First-principles data

Compound & Symmetry & lab value & Theory & Volume [Å³/atom] \\
\hline
PuPd$_2$Si$_2$ & I4/mmm & - & r²SCAN & 17 \\
La$_5$Ni$_2$Ir$_3$ & Immm & - & r²SCAN+rVV10 & 24 \\
TiReP & P-62m & - & r²SCAN & 14 \\
CsOs2P2 & I4/mmm & - & r²SCAN+rVV10 & 22 \\
rubidium germanium tribromide & P2$_1$/m & RbGeBr3 (Pna21): volume 34.80 Å³/atom (diffraction) & r²SCAN+rVV10 & 34 \\
rock salt europium sulphide & - & volume 26.58 Å³/atom (diffraction) & r²SCAN & 25 \\
Ca$_3$AsN & Im-3 & Ca3AsN (Pnma): volume 21.59 Å³/atom (diffraction) & r²SCAN & 21 \\
SrHg$_2$F$_6$ & Immm & - & r²SCAN & 15 \\
gadolinium oxide chloride & P-6m2 & - & r²SCAN & 19 \\
KBi$_2$Te$_4$ & R-3m & - & r²SCAN & 36 \\
Na3YBr6 & P-31c & - & r²SCAN+rVV10 & 29 \\
NaLi$_2$Au$_2$ & P4/mbm & - & r²SCAN & 18 \\
TaRuP & Pnma & - & r²SCAN & 14 \\
YGeBr & P4/nmm & - & r²SCAN & 25 \\
BaNi2Zn & R-3m & - & r²SCAN & 21 \\
BeGa$_2$I$_4$ & P2$_1$/c & - & r²SCAN+rVV10 & 34 \\
thortveitite-type In2Ge2O7 & C2/m & volume 12.73 Å³/atom (300 K, diffraction) & r²SCAN+rVV10 & 13 \\
RaPt$_2$ & P6/mmm & - & PBE & 28 \\
Mo$_3$Al$_8$ & C2/m & - & r²SCAN & 15 \\
ThAs & Pm-3m & ThAs (Fm-3m): volume 26.62 Å³/atom (diffraction) & PBE & 24 \\
Mg3SbAs & P3m1 & - & r²SCAN & 24 \\
3R-tantalum carbosulfide & R-3m & - & r²SCAN+rVV10 & 16 \\
Li$_7$BiO$_2$ & Fd-3m & - & r²SCAN & 12 \\
Zn$_2$SnS$_4$ & I-42m & - & r²SCAN+rVV10 & 22 \\
NaCaPd$_2$P$_2$ & Pmc2$_1$ & - & r²SCAN & 19 \\
NdMgNiSb$_2$ & Pmm2 & - & r²SCAN & 25 \\
Mg$_3$NiPd$_2$ & Cmmm & - & r²SCAN & 15 \\
RaCuN & P42/mmc & - & r²SCAN+rVV10 & 20 \\
WAl12 & Im-3 & - & r²SCAN & 16 \\
KCoO$_2$ & I-42d & KCoO2 (P4/nmm): volume 14.36 Å³/atom (diffraction) & r²SCAN+U & 16 \\
diiron phosphide & P-62m & volume 11.42 Å³/atom (85 K, diffraction) & r²SCAN & 11 \\
CaLuRh$_2$ & Fm-3m & - & r²SCAN & 19 \\